Simulation summary

Task: estimate the EAM (force field) result for monoclinic Au8CuTi (space group #12).
Answer: polycrystalline transverse sound velocity 1.321 km/s and Θ_D (elastic) 174.4 K

Task: estimate the DFT-r2SCAN result for Si_P in cristobalite-type PNO (space group #24) (substituted fraction x = 1/12).
Answer: substitutional energy -0.07 eV

Q: What does optB88-vdW give for orthorhombic Mo2WNb (space group #71)?
A: The DOS near E_F (about ±0.2 eV) is 0.471 states/eV per atom and the Fermi velocity averaged over the Fermi surface is 7.714 10⁵ m/s.

Q: What does PBEsol+D3 give for Se_i (q = 0) in triclinic Zn3Cd3S4Se2 (space group #1) (36-atom supercell, referenced to the pure elements) (remark: doubtful: it includes the strain energy of another functional's geometry)?
A: The ΔE_f is 1.52 eV.

Q: What does r²SCAN+rVV10 give for orthorhombic NiCoZr2Ge2 (space group #26)?
A: The computed energy band gap is 0.00 eV.

Q: What does DFT-HSE06 give for B_i (q = 0) in cubic Ta4Sr3O12 (space group #204) (38-atom supercell, referenced to the pure elements) (remark: doubtful: it includes the strain energy of another functional's geometry)?
A: The ΔE_f is 3.74 eV.

Q: What does DFT-r2SCAN give for monoclinic Ru6Ta5Zr (space group #10)?
A: The min. internuclear distance is 2.663 Å.

Task: estimate the DFT-r2SCAN result for N_O (site 4 of 6) in triclinic MnCrIn2O6 (space group #1) (substituted fraction x = 1/18).
Answer: net magnetic moment of the simulation cell (spin only) 20 μB and largest atomic spin magnetic moment 3.491 μB

Task: estimate the DD-r²SCANH result for monoclinic Gd2Si2O7 (gadolinium disilicate) (space group #12).
Answer: computed largest spacing between adjacent energy levels near the Fermi level 7.724 eV, computed E_LUMO − E_HOMO 7.724 eV and largest atomic spin magnetic moment 6.954 μB

Task: estimate the DFT-r2SCAN result for Ag substituting for Ni in PtNi2Cu5 (space group Pbam) (1 in 8).
Answer: DOS near E_F (about ±0.4 eV) 0.698 states/eV per atom

Task: estimate the DFT-r2SCAN result for Ga_Si (4-fold site) in tetragonal Ir2PuSi2 (space group #129) (25% Ga-doped) (remark: not the ground state).
Answer: DOS near E_F (about ±0.4 eV) 0.905 states/eV per atom, spin polarization P close to the Fermi level 46.69 %, net magnetic moment of the simulation cell (spin only) 9.934 μB and largest atomic spin magnetic moment 4.889 μB

Q: What does HSE06+D3(BJ) give for Se_Ga (q = 0) (site 4 of 4) in triclinic ordered GaTe0.5Se0.5 (space group #2) (32-atom simulation cell)?
A: The computed largest spacing between adjacent energy levels near the Fermi level is 0.747 eV, the computed E_LUMO − E_HOMO is 0.747 eV, the net magnetic moment of the simulation cell (spin only) is 1 μB and the largest atomic spin magnetic moment is 0.380 μB.
When GaTe0.5Se0.5 (alloy, monoclinic, C2/m) is measured, the band gap is 1.8 eV (nanostructure, photoluminescence).

Task: estimate the DFT-PBEsol result for Ti5O2 (space group C2/c).
Answer: Θ_D (elastic) 585.1 K

Q: What does HSEsol+SOC give for a (010) slab of monoclinic BiLuO4 (space group #15) (16.4 Å thick) (remark: doubtful: it includes the strain energy of another functional's geometry)?
A: The E_surf is 1.37 J m⁻².

Q: What does r²SCAN+SOC give for tetragonal CuW4Ta5 (space group #123)?
A: The atomic volume is 16.5 Å3/atom.

Q: What does PET-MAD-S 1.6 (machine-learned potential) give for monoclinic W2Ca2N5 (space group #12)?
A: The atomic volume is 14.7 Å3/atom.

Q: What does PET-OMat-S (machine-learned potential) give for rhombohedral ordered In0.2Ga0.2Al0.6P (space group #160) (remark: without LO-TO splitting)?
A: The top zone-centre optical mode is 454 cm-1.

Q: What does SOGGA give for a (010) slab of orthorhombic Hf3P (space group #63) (10.2 Å thick)?
A: The work function is 4.02 eV.

Q: What does DFT-PBEsol give for a slab cut parallel to the (11-20) plane of AlB2 (aluminium diboride) (t ≈ 8 Å, outermost Al atoms replaced with Sc)?
A: The work function is 3.80 eV.

Task: estimate the DFT-HSE06 result for Ga4Al2PAs5 (space group R3).
Answer: computed energy band gap 1.65 eV

Q: What does DFT-PBEsol give for a neutral Si interstitial in Ti4SiC2As (space group P-6m2) (32-atom cell)?
A: The DOS near E_F (about ±0.4 eV) is 0.467 states/eV per atom.

Q: What does PBEsol+D3(BJ) give for a (010) slab of monoclinic AuLaS2 (space group #12) (4.6 Å thick)?
A: The E_vac − E_VBM is 5.45 eV.

Task: estimate the r²SCAN+D3(BJ) result for monoclinic W6S8TeSe3 (space group #8) (remark: doubtful: it includes the strain energy of another functional's geometry).
Answer: formation energy per atom -0.78 eV/atom

Task: estimate the r²SCAN+rVV10 result for V_Hf (q = 0) in cubic Fe2HfGe (space group #225) (32-atom simulation cell) (remark: doubtful: the moment doesn't fit the electron count, so bands are partly filled on this k-mesh).
Answer: net magnetic moment of the simulation cell (spin only) 26.81 μB and largest atomic spin magnetic moment 2.595 μB